We ran the study of adsorption in HSE06+D4 (starting from r2SCAN+rVV10's structures) on the (100) surface of Ba2Ag2HfSe5 in C2/m (slab: large) and found that its energy of adsorption of CO from the D4-corrected HSE06 hybrid functional is -0.29 eV.
We ran r²SCAN on the (110) facet of Zr2AlSi2 in P4/mbm and found that its work function is 3.86 eV.
We ran r2SCAN+U+rVV10 on InCrTeO6 in P321 and found that its formation energy from the elements is -1.80 eV per atom.
We ran r2SCAN+rVV10 on tetragonal cerium dicarbide and found that its V/N is 15.2 A^3/atom. Measurements on it find a volume of 16.21 Å³/atom (diffraction).
When the (10-2) facet of titanium tritelluride in P21/m is calculated with r2SCAN+rVV10, the work function is 4.60 eV.
When Hg4CdTe4Se in I-4 is calculated with r2SCAN+rVV10, the formation energy from the elements is -0.24 eV per atom.
We ran GGA-PBEsol on SrNb8O14 in Pbam and found that its bulk modulus B_0 is 188 GPa.
When the (150) facet of Fe3Al2Si4 in Cmcm (ISPIN = 1) is calculated with r²SCAN, the surface energy is 1.98 J m⁻².
When Sc2Zr8O19 in P-4m2 is calculated with HSE, the calculated bandgap is 4.13 eV.
When the (001) facet of Zn3CoFe8O16 in P-4m2 is calculated with r2SCAN+U, the H2O adsorption energy at a metal or metalloid cation site is -1.35 eV, the NH3 adsorption energy at a metal or metalloid cation site is -1.40 eV and the adsorption energy difference (H2O minus NH3) at a metal or metalloid cation site is 0.05 eV.
We ran r2SCAN+rVV10 on beta-sodium gallate and found that its G is 33 GPa and its elastic modulus is 88 GPa.
We ran r2SCAN+D4 on Sb3Se4 in R-3m and found that its net spin moment is 0.00 Bohr magnetons per atom.